First-principles data

* CsMnO2 [C2/c]: the learned potential PET-OMATPES, at its own relaxed structure and not DFT's volume V after geometry optimisation with a machine-learned force field 19.45 Å³ per atom, formation energy ΔE$_{f}$ with structures relaxed and evaluated by a machine-learned interatomic potential -1.870 eV/atom, ΔE$_{MLIP}$ vs. competing phases (all phases MLIP-relaxed) 87 meV atom⁻¹
* LiRhAs [P6$_{3}$/mmc]: the learned potential PET-MAD, at its own relaxed structure and not DFT's volume V after geometry optimisation with a machine-learned force field 14.11 Å³ per atom, formation energy ΔE$_{f}$ with structures relaxed and evaluated by a machine-learned interatomic potential -0.564 eV/atom, ΔE$_{MLIP}$ vs. competing phases (all phases MLIP-relaxed) 140 meV atom⁻¹
* Na2Pd4B [I4/mmm]: the learned potential PET-MAD, at its own relaxed structure and not DFT's volume V after geometry optimisation with a machine-learned force field 17.71 Å³ per atom, formation energy ΔE$_{f}$ with structures relaxed and evaluated by a machine-learned interatomic potential -0.098 eV/atom, ΔE$_{MLIP}$ vs. competing phases (all phases MLIP-relaxed) 188 meV atom⁻¹
* Na2NiFeO4 [I-4]: the learned potential PET-OMATPES, at its own relaxed structure and not DFT's volume V after geometry optimisation with a machine-learned force field 12.80 Å³ per atom, formation energy ΔE$_{f}$ with structures relaxed and evaluated by a machine-learned interatomic potential -1.446 eV/atom, ΔE$_{MLIP}$ vs. competing phases (all phases MLIP-relaxed) 104 meV atom⁻¹
* Tl$_{7}$Fe$_{2}$F$_{11}$ [Cmmm]: the learned potential PET-OMATPES, at its own relaxed structure and not DFT's volume V after geometry optimisation with a machine-learned force field 18.74 Å³ per atom, formation energy ΔE$_{f}$ with structures relaxed and evaluated by a machine-learned interatomic potential -2.004 eV/atom, ΔE$_{MLIP}$ vs. competing phases (all phases MLIP-relaxed) 54 meV atom⁻¹
* KPt$_{3}$BiTe$_{2}$ [R$\bar{3}$m]: the learned potential PET-MAD, at its own relaxed structure and not DFT's volume V after geometry optimisation with a machine-learned force field 26.44 Å³ per atom, formation energy ΔE$_{f}$ with structures relaxed and evaluated by a machine-learned interatomic potential -0.387 eV/atom, ΔE$_{MLIP}$ vs. competing phases (all phases MLIP-relaxed) 157 meV atom⁻¹
* MgSnO$_{4}$H$_{2}$ [P1]: the learned potential PET-MAD, at its own relaxed structure and not DFT's volume V after geometry optimisation with a machine-learned force field 10.06 Å³ per atom, formation energy ΔE$_{f}$ with structures relaxed and evaluated by a machine-learned interatomic potential -1.869 eV/atom, ΔE$_{MLIP}$ vs. competing phases (all phases MLIP-relaxed) 2 meV atom⁻¹
* Sr$_{3}$V$_{2}$W$_{2}$O$_{12}$ [P4/mmm]: the learned potential PET-OMATPES, at its own relaxed structure and not DFT's volume V after geometry optimisation with a machine-learned force field 12.25 Å³ per atom, formation energy ΔE$_{f}$ with structures relaxed and evaluated by a machine-learned interatomic potential -2.804 eV/atom, ΔE$_{MLIP}$ vs. competing phases (all phases MLIP-relaxed) 37 meV atom⁻¹
* NbNS [Pmmn]: the learned potential PET-MAD, at its own relaxed structure and not DFT's volume V after geometry optimisation with a machine-learned force field 18.33 Å³ per atom, formation energy ΔE$_{f}$ with structures relaxed and evaluated by a machine-learned interatomic potential -1.040 eV/atom, ΔE$_{MLIP}$ vs. competing phases (all phases MLIP-relaxed) 43 meV atom⁻¹
* TiBeB [Pnma]: the learned potential PET-MAD, at its own relaxed structure and not DFT's volume V after geometry optimisation with a machine-learned force field 9.68 Å³ per atom, formation energy ΔE$_{f}$ with structures relaxed and evaluated by a machine-learned interatomic potential -0.569 eV/atom, ΔE$_{MLIP}$ vs. competing phases (all phases MLIP-relaxed) 118 meV atom⁻¹
* LaPtSn [F$\bar{4}$3m]: the learned potential PET-MAD, at its own relaxed structure and not DFT's volume V after geometry optimisation with a machine-learned force field 26.69 Å³ per atom, formation energy ΔE$_{f}$ with structures relaxed and evaluated by a machine-learned interatomic potential -1.069 eV/atom, ΔE$_{MLIP}$ vs. competing phases (all phases MLIP-relaxed) 74 meV atom⁻¹ [experiment: LaPtSn (Pnma): volume = 23.63 Å³/atom (diffraction)]
* PbW$_{2}$O$_{7}$ [Fmm2]: the learned potential PET-MAD, at its own relaxed structure and not DFT's volume V after geometry optimisation with a machine-learned force field 12.81 Å³ per atom, formation energy ΔE$_{f}$ with structures relaxed and evaluated by a machine-learned interatomic potential -2.046 eV/atom, ΔE$_{MLIP}$ vs. competing phases (all phases MLIP-relaxed) 133 meV atom⁻¹